{"formula": "Cd2Pd3Ni3", "sg": "P-6m2, #187", "case": "SL with (m, n) = (1, 1)", "xc": "PBEsol", "theoretical band gap [eV]": 0.0}
{"formula": "Pd6SeS", "sg": "C2/m", "case": "2 + 2 superlattice", "xc": "r2SCAN", "volume per atom [Å³ per atom]": 16}
{"formula": "Pt2B", "sg": "Pnnm, #58", "xc": "mBEEF", "volume per atom [Å³ per atom]": 13}
{"formula": "CrHfZrSe", "sg": "Pmma, #51", "case": "SL with (m, n) = (2, 2)", "xc": "PBEsol", "ΔE_f [eV per atom]": -0.3}
{"formula": "Zr6CN2", "sg": "P-31m, #162", "xc": "HSE06", "DOS near E_F (about ±0.4 eV) [states/eV per atom]": 0.608}
{"formula": "GeS2", "sg": "P42/nmc, #137", "xc": "rev-vdW-DF2", "theoretical band gap [eV]": 1.0, "lab value": "GeS2 (phase not stated): band gap 3.4 eV"}
{"formula": "NiAl2", "sg": "Fm-3m", "xc": "SCAN+rVV10", "DOS near E_F (about ±0.4 eV) [states/eV per atom]": 0.407}
{"formula": "AlSb", "sg": "P42/mnm, #136", "xc": "r²SCAN+D4", "photon energy at which the absorption coefficient reaches 10 μm⁻¹ [eV]": 2.478, "reflectivity at 589 nm [%]": 34.47, "n at 589 nm": 3.841, "k (589 nm)": 0.102, "n at 193 nm": 0.790, "k (193 nm)": 2.419, "lab value": "AlSb (F-43m): refractive index 3.2 (298 K)"}
{"formula": "Li2Au2SeS", "sg": "Amm2", "case": "1 + 1 superlattice", "xc": "r2SCAN", "ΔE_f [eV per atom]": -0.7}
{"formula": "Ti4Sn2CP", "sg": "P-3m1", "case": "1 + 1 superlattice", "xc": "TPSS", "remark": "doubtful: it includes the strain energy of another functional's geometry", "ΔE_f [eV per atom]": -0.8}
{"formula": "InAgSe2", "sg": "Pmn21, #31", "xc": "PBEsol", "DOS near E_F (about ±0.4 eV) [states/eV per atom]": 0.102}
{"formula": "Ni2Rh4WTa", "sg": "Amm2, #38", "case": "SL with (m, n) = (3, 3)", "xc": "r2SCAN", "ΔE_f [eV per atom]": -0.4}
{"formula": "IrRuLaAsSi", "sg": "P4mm, #99", "case": "SL with (m, n) = (2, 2)", "xc": "PBEsol", "reflectivity at 589 nm [%]": 45.94, "n at 589 nm": 3.538, "k (589 nm)": 2.363, "n at 193 nm": 2.152, "k (193 nm)": 2.129}
{"formula": "ScFeSiSe", "sg": "C2/m", "case": "2 + 2 superlattice", "xc": "PBEsol", "magnetization M [μB/atom]": 0.4}
{"formula": "MnCo", "sg": "Cmcm", "xc": "r2SCAN", "remark": "doubtful: a missing or small moment may come from starting with too little spin, or none", "ΔE_f [eV per atom]": 0.4}
{"formula": "SiGeO4", "sg": "I-4", "case": "1 + 1 superlattice", "xc": "PBEsol", "volume per atom [Å³ per atom]": 15}
{"formula": "Fe2SiSe", "sg": "Cmcm", "xc": "SevenNet-l3i5 (machine-learned potential)", "remark": "doubtful: it relaxed to a cell whose proportions differ from the given one's by over 8%", "ΔE_f [eV per atom]": -0.3}
{"formula": "BaSrLa2N2O2", "sg": "R3m", "case": "2 + 2 superlattice", "xc": "HSE06", "mass per unit volume [g/cc]": 6.193, "mean nearest-neighbor separation [Å]": 2.572, "unit cell dimension a [Å]": 3.749, "unit-cell edge length c [Å]": 74.38, "mean separation ⟨d⟩ between barium and its 6 closest neighbors [Å]": 2.817, "mean separation ⟨d⟩ between strontium and its 6 closest neighbors [Å]": 2.700}
{"formula": "MnB2", "sg": "P6/mmm, #191", "xc": "HSE06", "remark": "not the ground state; doubtful: it includes the strain energy of another functional's geometry", "ΔE_f [eV per atom]": 0.0, "lab value": "formation enthalpy -63.3 kJ/mol (298 K, solution calorimetry)"}
{"formula": "Mg2BeSSe2", "sg": "Imm2, #44", "xc": "optPBE-vdW", "effective mass of electrons [m_0]": 0.25}
{"formula": "Sr2CdNBi", "sg": "P4/mmm, #123", "xc": "r2SCAN", "DOS near E_F (about ±0.4 eV) [states/eV per atom]": 0.164}
{"formula": "CrSCl", "case": "sheet", "xc": "TM", "magnetization M [μB/atom]": 1.0}
{"formula": "Sn3In3Ni4", "sg": "P2/c, #13", "case": "SL with (m, n) = (2, 2)", "xc": "r2SCAN", "DOS near E_F (about ±0.4 eV) [states/eV per atom]": 0.385}
{"formula": "Al2Pd4NbTi", "sg": "P-6m2, #187", "case": "SL with (m, n) = (1, 1)", "xc": "PET-OMAD-S (machine-learned potential)", "ΔE_f [eV per atom]": -0.6}